r2SCAN meta-GGA run on Zr₂TiN₃ (space group No. 11), ε_biax = +2% in the (010) plane finished: near-Fermi-level density of states (DOS, window half-width ≈ 0.4 eV) = 0.364 states/eV per atom
DFT (PBEsol) run on Hf₂VN₃ (space group No. 11) finished: near-Fermi-level density of states (DOS, window half-width ≈ 0.4 eV) = 0.446 states/eV per atom, near-EF spin polarization = 15.04 %, highest spin magnetic moment among all atomic sites = 0.933 Bohr magnetons, relative energy E_rel (reference: P2/m ordering) = -1.131 meV per atom
DFT-LDA run on Co₂Ni₃Si₁₀ (space group No. 166), uniaxial strain ε = +1.5% along [0001] finished: mean atomic volume = 12.6 Å³/atom
DFT (PBEsol) run on ScYAl₂O₆ (space group No. 121) finished: mh* (harmonic average over directions) = 1.043 m_e
DFT-LDA run on Mg₄S₂SeTe (space group No. 156) (remark: doubtful; without LO-TO splitting) finished: top zone-centre optical mode = 388 cm^-1
SCAN run on KYSn₂O₆ (space group No. 225) finished: calculated lowest direct bandgap = 2.421 eV
RPBE run on LaBiAl₂O₆ (space group No. 155) finished: mean atomic volume = 11.4 Å³/atom
PBE+D3(BJ) run on WMoS₃Te (space group No. 156), ε_biax = -3% in the (0001) plane finished: unit cell dimension a = 3.135 Å, length of lattice vector c = 12.58 Å, density = 7.808 g/cc, ⟨dNN⟩ = 2.444 Å, shortest center-to-vertex distance in the S coordination polyhedron = 2.388 Å, maximum first-shell S–neighbour separation r_max = 2.398 Å
DFT (PBEsol) run on CaCuZrO₄ (space group No. 107) finished: ΔHf = -2.47 eV per atom
DFT (PBEsol) run on SrCaRu₂O₆ (space group No. 121), +3% strain along [110], no Poisson relaxation finished: ⟨dNN⟩ = 2.077 Å, shortest center-to-vertex distance in the O coordination polyhedron = 1.963 Å, maximum first-shell O–neighbour separation r_max = 2.024 Å
DFT (PBEsol) run on PdNiGeSi (space group Pmn21), -3% biaxial strain in the (001) plane finished: near-Fermi-level density of states (DOS, window half-width ≈ 0.2 eV) = 0.308 states/eV per atom, strain energy Es = 20.02 meV per atom, average in-plane normal stress (+ tensile, − compressive) = -7.558 GPa
DFT (PBEsol) run on ordered Hf₀.₂₅Ti₀.₇₅O₂ (space group No. 65) finished: lowest zone-centre optic mode frequency (negative when imaginary) = -76.97 cm^-1, average electronic part of the relative permittivity = 7.027
SCAN run on PbGa (space group No. 166) finished: near-Fermi-level density of states (DOS, window half-width ≈ 0.2 eV) = 0.432 states/eV per atom, average Fermi velocity = 13.01 10⁵ m/s
PET-OMat-S (machine-learned potential) run on RhCuAl₂ (space group No. 225) finished: B0 = 152 GPa
MACE-MPA-0 (machine-learned potential) run on InGa2P2As (space group Imm2), +2.4% uniaxial strain along [100], other dimensions held finished: strain energy Es = 4.975 meV per atom, uniaxial tensile stress (negative in compression) = 2.739 GPa
DFT (PBEsol) run on Li₂IrReO₆ (space group No. 146), ε_biax = -2% in the (0001) plane finished: (0001) out-of-plane strain = 2.219 %
revPBE run on L10 PdPt (space group P4/mmm) finished: lowest zone-centre optic mode frequency (negative when imaginary) = 141.6 cm^-1
DFT (PBEsol) run on wurtzite ZnTe finished: calculated lowest direct bandgap = 1.266 eV; vs measured: ZnTe (P63mc): band gap 2.3 eV (nanostructure, micro-photoluminescence of single nanowires at room temperature)
PBE0 run on MgMnTe₂ (space group No. 115) finished: calculated bandgap energy = 3.92 eV
DFT (PBEsol) run on ordered AlTe₀.₅Se₀.₅ (space group No. 123), in the In₂TeSe lattice finished: calculated bandgap energy = 0.00 eV
PET-OMAD-S (machine-learned potential) run on GeTa₃C₃Sn (space group No. 160) finished: B0 = 161 GPa
rev-vdW-DF2 run on CdSn3O4 (space group P4mm) finished: effective mass of electrons = 0.95 m_e
DFT (PBEsol) run on La₃FeAl₂O₉ (space group No. 123), ε_biax = +1% in the (110) plane finished: near-Fermi-level density of states (DOS, window half-width ≈ 0.4 eV) = 0.184 states/eV per atom, near-EF spin polarization = -57.41 %, strain energy Es = 2.571 meV per atom, average in-plane normal stress (+ tensile, − compressive) = 4.089 GPa
r2SCAN meta-GGA run on ordered Ta₀.₇₅Nb₀.₂₅S₂, free-standing 2D crystal, isotropic in-plane strain of +2% finished: lowest zone-centre optic mode frequency (negative when imaginary) = 94.88 cm^-1